Simulation summary

HISS predicts that Cs2MnBr6 (Fm-3m) has a theoretical band gap of 1.45 eV. HSEsol gives the (101) surface of Ba3Ti2O6 (I4/mmm) (11.7 Å film) a theoretical band gap of 0.00 eV. PBEsol predicts that Au3Cu2 (Immm) has a theoretical band gap of 0.00 eV. PBEsol gives the (010) face of SrMgSn (Pnma) (7.3 Å thick film) a theoretical band gap of 0.00 eV. r2SCAN gives the (100) face of Pt2CuGa (I4/mmm) (4.0 Å thick film) a theoretical band gap of 0.00 eV. HSE06 gives a thin (010)-oriented layer of Ca2MnO4 (~14 Å thick, indexed on the ordered crystal's axes, outermost Ca replaced by Mg) a theoretical band gap of 2.44 eV. r²SCAN+rVV10 gives Ti2Te2P (R-3m) a theoretical band gap of 0.00 eV. Experimentally, it has a band gap of 0 eV (rhombohedral tetradymite type, metallic, no gap). HSE06 predicts that the (100) surface of CaNiSiGe2 (I4mm) (4.2 Å film) has a theoretical band gap of 0.00 eV. HSE12+SOC gives the (010) surface of LiTlZnSe2 (C2/m) (6.2 Å film) a theoretical band gap of 2.70 eV. HSE06 predicts that the (100) face of TiPtAuCu (I-4m2) (9.7 Å thick film) has a theoretical band gap of 0.00 eV. r²SCAN+SOC gives the (100) face of Ag5Cu3 (I4mm) (3.9 Å thick film) a theoretical band gap of 0.00 eV. PBEsol gives the (100) face of SrO2 (Immm) (6.3 Å thick film) a theoretical band gap of 1.36 eV. HSE06 gives the (100) face of GdNi4As2 (P4_2/mnm) (10.8 Å thick film) a theoretical band gap of 0.00 eV. HSE06 gives Mg3ZnSe3Te (Pmm2) a theoretical band gap of 2.54 eV. MS-PBEl predicts that the (101) face of Ca4InSb (P4/mmm) (12.9 Å thick film) (remark: doubtful: the gap is so narrow that the bands may be crossed or inverted) has a theoretical band gap of 0.06 eV. r2SCAN gives the (10-10) face of Ta2VFe3 (P6_3/mmc) (12.6 Å thick film) (remark: doubtful) a theoretical band gap of 0.00 eV. PBEsol gives the (001) face of Ca2AgN (Cmcm) (4.9 Å thick film) a theoretical band gap of 0.00 eV. HSE06 predicts that the (110) face of HfRuFeGa (F-43m) (4.3 Å thick film) has a theoretical band gap of 0.00 eV. r2SCAN predicts that Ti8Pb3SiN4 (R-3m) has a theoretical band gap of 0.00 eV. HSE06 gives the (100) surface of Ta2NbGa2 (P4/mbm) (3.4 Å film) a theoretical band gap of 0.00 eV. HSE06 gives Hf2Zr2NbN5 (I4mm) a theoretical band gap of 0.00 eV. HSE06 predicts that the (100) face of VMoRu (P4/nmm) (7.5 Å thick film) has a theoretical band gap of 0.00 eV. r2SCAN predicts that Cd4Zn6Se3STe6 (Cm) has a theoretical band gap of 0.61 eV. HSE06 predicts that IrCu3Al6 (P3m1) has a theoretical band gap of 0.00 eV. HSE06 gives the (100) surface of BaAg4Sb2 (P42/mnm) (4.2 Å film) a theoretical band gap of 0.00 eV. r²SCAN+rVV10 predicts that the (11-20) face of K4ZnSb2 (R-3m) (8.9 Å thick film) has a theoretical band gap of 0.68 eV. N12 gives ZrTiNi2Ge2 (R3m) a theoretical band gap of 0.45 eV. LDA predicts that MgCd2Sc6In3 (C2/m) has a theoretical band gap of 0.00 eV. HISS gives the (11-20) surface of SrMg2As2 (P-3m1) (17.6 Å film) a theoretical band gap of 2.26 eV. HSE06 gives a thin (010)-oriented layer of YPt2In (~9 Å thick, indexed on the ordered crystal's axes, outermost In replaced by Cd) a theoretical band gap of 0.00 eV. r2SCAN predicts that the (001) surface of LaFeAl4 (Pmma) (6.9 Å film) has a theoretical band gap of 0.00 eV. HSE06 predicts that the (001) surface of PbSn2S2Se (Cmc21) (8.8 Å film) has a theoretical band gap of 1.41 eV.